Computed values

DFT-PBEsol gives Cs2AgCuO2 (C2/m) a cell length a of 10.76 Å, a b of 5.804 Å, a unit-cell parameter c of 5.234 Å, a mass per unit volume of 4.768 g/cc, an average nearest-neighbor distance of 2.236 Å and a ∠(a, c) of the conventional cell of 91.47 degrees.
DFT-PBEsol predicts that mercury thiogallate (Ama2, orthorhombic) has a hole effective mass (harmonic mean over directions) of 0.394 mₑ and an E − E(I4̄ ordering) of 49.31 meV atom⁻¹.
r²SCAN+D3(BJ)-ATM gives WNbS3Se (P3m1) (on the lattice of WVS3Se) a computed band-gap energy of 0.0 eV.
DFT-PBE gives HfZrGe2O8 (P-4m2) a formation energy per atom of -2.3 eV/atom.
DFT-PBEsol gives potassium tellurite (P3̄, trigonal) (-1.5% isotropic strain within the (0001) plane) a computed smallest valence-to-conduction band gap at the same k-point of 3.665 eV.
PET-OMat-S (machine-learned potential) gives ordered Sn₀.₅Ge₂.₅N₄ (Pm, monoclinic) (+2.4% biaxial strain in (001), no Poisson relaxation) an energy difference ΔE with respect to the unstrained lattice of 15.90 meV atom⁻¹ and a mean in-plane stress (negative in compression) of 7.617 GPa.
PET-OMat-S (machine-learned potential) predicts that Ti3Sn (Pm-3m) has an atomic volume of 18 Å3/atom.
SCAN gives Pt₆GeSi₂ (P6̄, hexagonal) a density of states N(E) averaged over approximately EF ± 0.2 eV of 0.196 states/eV per atom.
DFT-PBE predicts that ordered CsCl₀.₅Br₀.₅ (P4mm, tetragonal) (remark: doubtful) has a hole effective mass (harmonic mean over directions) of 1.914 mₑ.
DFT-r2SCAN gives SnZrBa₂O₆ (Fm3̄m, cubic) an atomic volume of 14 Å3/atom.
GFN1-xTB (tight binding) predicts that Si₂CGe (I4̄2d, tetragonal) (-1.5% isotropic strain within the (100) plane) has an atomic volume of 16 Å3/atom.
WC predicts that Fe₇Mn (Cmmm, orthorhombic) (+1% isotropic strain within the (010) plane) has a magnetic moment per atom of 2.0 Bohr magnetons per atom.
DFT (LDA) predicts that BiZnBa₂Sb (Ima2, orthorhombic) (-1.2% isotropic strain within the (100) plane) has an energy difference ΔE with respect to the unstrained lattice of 3.092 meV atom⁻¹ and a mean in-plane stress (negative in compression) of -1.252 GPa.
DFT-PBEsol gives MoHfO₅ (Pm, monoclinic) a computed band-gap energy of 0.6 eV.
r²SCAN+rVV10 predicts that BiLi₂PO₆ (P4/m, tetragonal) (P = 6 GPa) has a density of states N(E) averaged over approximately EF ± 0.2 eV of 0.319 states/eV per atom.
MEAM (force field) predicts that rock-salt titanium nitride (+0.75% isotropic strain within the (110) plane) has a wavenumber of the lowest-lying optical phonon at the Brillouin zone centre (negative if imaginary) of 521.6 cm⁻¹.
mBJ predicts that AlInYN₃ (P2₁, monoclinic) has a CBM effective mass of 0.47 mₑ.
DFT-PBEsol predicts that ThCN (C2/m) (+1% biaxial strain in the (100) plane) (remark: doubtful: the cell isn't fully relaxed) has a wavenumber of the lowest-lying optical phonon at the Brillouin zone centre (negative if imaginary) of 94.89 cm⁻¹, a mean high-frequency relative permittivity of 7.539 and a directionally averaged long-wavelength refractive index of 2.746.
PET-MAD-S 1.6+D3(BJ) (machine-learned potential) predicts that Rb2PtI6 (Fm-3m) (+3% biaxial strain in the (001) plane, other dimensions held) has an energy difference ΔE with respect to the unstrained lattice of 6.038 meV atom⁻¹ and a mean in-plane stress (negative in compression) of 0.739 GPa.
DFT-PBEsol gives SiO2 (P213) (-1.2% uniaxial strain along [110]) a CBM effective mass of 0.55 mₑ. In the lab, SiO2 (amorphous) shows an electron mass of 0.5 m_e (film, tunnelling effective mass, thermally grown thin oxide, Fowler-Nordheim tunnelling).
PET-OMat-S (machine-learned potential) predicts that GaIn₅Sb₆ (C2/m, monoclinic) (strained +1.2% in shear between [010] and [001]) has an energy difference ΔE with respect to the unstrained lattice of 0.057 meV atom⁻¹ and a shearing stress of 0.029 GPa.
MACE-MPA-0 (machine-learned potential) predicts that Ir₄InCuO₈ (F4̄3m, cubic) (uniaxial strain ε = +1.2% along [110]) has an energy difference ΔE with respect to the unstrained lattice of 0.205 meV atom⁻¹ and a uniaxial normal stress (compression negative) of 0.459 GPa.
PW91 gives alpha-quartz germanium dioxide an atomic volume of 14 Å3/atom. When it is measured, the volume is 13.54 Å³/atom (298 K, diffraction).
DFT-PBE predicts that MnFePtNi (Pmmm) (-1.5% uniaxial strain along [100]) has a magnetic moment per atom of 1.8 Bohr magnetons per atom.